- L10 PdHg: r2SCAN meta-GGA calculated energy band gap 0.00 eV
- Pb4Sn3S6Se (Cm), -2% strain applied along the [010] axis: DFT (PBEsol) calculated energy band gap 0.00 eV
- Ag5HF4 (R-3m): HSE06 hybrid DFT calculated energy band gap 0.00 eV
- YMn3Ga9 (C2/m): HSE06 hybrid DFT calculated energy band gap 0.00 eV
- ordered CrTeBr0.5I0.5 (Pmm2), AFM, alternating (010) planes: HSE03 calculated energy band gap 0.00 eV
- ordered Bi2S0.5Te2.5 (Cm), +2.25% shear, axes [010] and [001]: HSE06+D3(BJ) calculated energy band gap 0.87 eV
- Co3PtNi2 (P2/m), +1.5% strain applied along the [010] axis: HSE06 hybrid DFT calculated energy band gap 0.00 eV
- Mg6TiSe8 (Fm-3m): r2SCAN meta-GGA calculated energy band gap 1.06 eV
- TiBi (P63/mmc), initially P63/mmc: HSE06 hybrid DFT calculated energy band gap 0.00 eV
- CuAg7 (Fm-3m), under biaxial strain of +2% in the (100) plane: WC calculated energy band gap 0.00 eV
- PbHgSSe (P2/m): HSE06 hybrid DFT calculated energy band gap 0.00 eV
- Mg2CuScSe4 (I-4), P = 6 GPa: AM05 calculated energy band gap 2.07 eV
- FrAg2CuTe2 (C2/m): GAM (remark: doubtful: it relaxed to a cell whose proportions differ from the given one's by over 8%) calculated energy band gap 1.61 eV
- Ca2AuCu4As3 (P-4m2), under biaxial strain of -1.2% in the (001) plane: HSE06 hybrid DFT calculated energy band gap 0.00 eV
- Au5Ag4Bi (P3m1): BEEF-vdW calculated energy band gap 0.00 eV
- FeAl (R-3m): WC (remark: not the ground state) calculated energy band gap 0.00 eV [expt.: FeAl (Pm-3m): band gap 0 eV (metallic, no gap)]
- Ba2LaAcO4Br2 (Amm2): B3LYP calculated energy band gap 4.75 eV
- ordered BaSi0.25Ge0.75 (Cm), -1.6% strain applied along the [010] axis: HSE06 hybrid DFT calculated energy band gap 0.00 eV
- ScMnCl5 (C2/c): HISS calculated energy band gap 5.42 eV
- Mo4AlGeC2 (P-6m2), under biaxial strain of -1.2% in the (10-10) plane: HSE06 hybrid DFT calculated energy band gap 0.00 eV
- CrRuP (Pnma), +1.6% biaxial strain in the (001) plane: PBEsol+DMFT calculated energy band gap 0.00 eV
- Cu5Si (C2/m): WC calculated energy band gap 0.00 eV
- MgZnBiSbN4 (Pc), under biaxial strain of -1% in the (001) plane: HSE06 hybrid DFT calculated energy band gap 1.59 eV
- Ca2CuO3 (Immm): DFT (PBEsol) calculated energy band gap 0.00 eV [expt.: band gap 1.7 eV (electron spectroscopy)]